DFT results

When a two-dimensional (2D) nanosheet of 3R-MoSSe [R3m, no. 160] (1 ML) is calculated with LDA (remark: doubtful), the ionization potential is 6.1 eV.
We ran rSCAN on t-hafnium(IV) oxide(100) (10.7-Å-thick slab) and found that its ionization potential is 6.0 eV.
We ran HSE06 on orthorhombic N$_3$Sc$_2$Y(010) [Immm, no. 71] (7.0-Å-thick slab) and found that its ionization potential is 3.9 eV.
When zinc-blende boron nitride(110) (7.6-Å-thick slab) is calculated with vdW-DF-cx, the ionization potential is 6.7 eV.
When monoclinic AlGaO$_3$(001) (22.2-Å-thick slab) is calculated with PBE, the ionization potential is 6.6 eV.
We ran TPSS on the (100) surface of Ga2AlSb3 [Imm2] (6.5 Å film) and found that its ionization potential is 4.7 eV.
When the (11-20) surface of Mg4TeSe3 [R3m] (4.3 Å film) is calculated with SCAN, the ionization potential is 6.4 eV.
When the (11-20) surface of wurtzite GaP [P63mc] (9.6 Å film) is calculated with PBE, the ionization potential is 5.4 eV. In the lab, GaP (F-43m) shows an ionisation energy of 6 eV (approximate).
We ran PBEsol on rutile tin(IV) oxide(100) [P4$_2$/mnm, no. 136] (9.5-Å-thick slab) and found that its ionization potential is 8.1 eV. When SnO2 (P42/mnm) is measured, the ionisation energy is 7.9 eV.
We ran PBEsol on the (10-10) surface of NiAs-type MgTe [P63/mmc] (14.5 Å film) and found that its ionization potential is 5.7 eV.
When a (11-20)-oriented slab of AlGaN$_2$ (around 8 angstroms thick, outermost aluminum swapped out for indium) is calculated with PW91, the ionization potential is 5.5 eV.
We ran r2SCAN on rhombohedral Al$_2$GaIn$_2$P$_5$(11-20) [R3m, no. 160] (4.0-Å-thick slab) and found that its ionization potential is 6.0 eV.
When a sheet of MgCdHg2Br8 is calculated with PBEsol+D3(BJ), the ionization potential is 6.9 eV.
When monoclinic As$_3$Ga$_3$InSb(010) [Cm, no. 8] (6.3-Å-thick slab) is calculated with PBEsol, the ionization potential is 4.9 eV.
We ran PBE on orthorhombic C$_2$GeSi$_3$(110) [C222$_1$, no. 20] (4.6-Å-thick slab) and found that its ionization potential is 4.2 eV.
We ran LDA on trigonal Ga$_2$PSb(11-20) [P3m1, no. 156] (8.1-Å-thick slab) and found that its ionization potential is 5.2 eV.
We ran SCAN on tetragonal yttrium oxide chloride(101) [P4/nmm, no. 129] (9.9-Å-thick slab) and found that its ionization potential is 6.6 eV.
We ran PBEsol on tetragonal Cd$_5$S$_2$Se$_2$Te(100) [I-4m2, no. 119] (4.3-Å-thick slab) and found that its ionization potential is 5.4 eV.
We ran LDA on monoclinic AlIn$_2$PSb$_2$(010) [Cm, no. 8] (8.8-Å-thick slab) and found that its ionization potential is 5.1 eV.
When monoclinic AlCu$_2$InO$_4$(010) [C2/m, no. 12] (7.6-Å-thick slab) is calculated with PBEsol, the ionization potential is 4.6 eV.
When rhombohedral AsGaInN(11-20) [R3m, no. 160] (5.6-Å-thick slab) is calculated with r²SCAN+D3(BJ), the ionization potential is 4.9 eV.
When trigonal Mg$_3$SSe$_2$(10-10) [P-3m1, no. 164] (9.8-Å-thick slab) is calculated with r2SCAN, the ionization potential is 4.5 eV.
When rhombohedral AlN$_4$Sc$_2$Y(11-20) [R3m, no. 160] (4.8-Å-thick slab) is calculated with LDA, the ionization potential is 3.9 eV.
When rhombohedral KS$_2$Y(11-20) [R-3m, no. 166] (4.1-Å-thick slab) is calculated with r²SCAN+D3(BJ), the ionization potential is 5.6 eV.
We ran r2SCAN on a two-dimensional (2D) nanosheet of rhombohedral BiGeScTe$_4$ [R3m, no. 160] (1 ML) (remark: doubtful) and found that its ionization potential is 6.0 eV.
We ran MS2 on a (10-10)-oriented slab of indium monoarsenide (around 8 angstroms thick, outermost arsenic swapped out for antimony) and found that its ionization potential is 4.4 eV.
When orthorhombic SiSn(100) [Pmma, no. 51] (H-passivated thin film, t = 6.3 Å) is calculated with PBE+D3(BJ), the ionization potential is 4.7 eV.
We ran HSE06@PBE on a two-dimensional (2D) nanosheet of trigonal MoSeTe [P-3m1, no. 164] (2-layer slab) and found that its ionization potential is 5.5 eV.
When a two-dimensional (2D) nanosheet of 3R-gallium monoselenide (2-layer slab) is calculated with LDA, the ionization potential is 5.7 eV. When GaSe (P-6m2) is measured, the ionisation energy is 5.4 eV (ultraviolet photoemission in ultrahigh vacuum).
We ran PBEsol on orthorhombic GeSi$_3$Sn$_2$(100) [Imm2, no. 44] (H-passivated thin film, t = 6.2 Å) and found that its ionization potential is 4.6 eV.
We ran PBE+D3(BJ) on rhombohedral AlAsInP(11-20) [R3m, no. 160] (12.2-Å-thick slab) and found that its ionization potential is 5.0 eV.
We ran PBE on trigonal Al$_6$As$_5$Sb(10-10) [P31m, no. 157] (12.2-Å-thick slab) and found that its ionization potential is 5.1 eV.